| Formula | Symmetry | Method | Calculated band gap [eV] | observed |
|---|---|---|---|---|
| SrSnO3 | R-3 | r2SCAN0 | 5.59 | SrSnO3 (Pnma): band gap = 3.9 eV (powder, 295 K, UV-Vis-NIR reflectance) |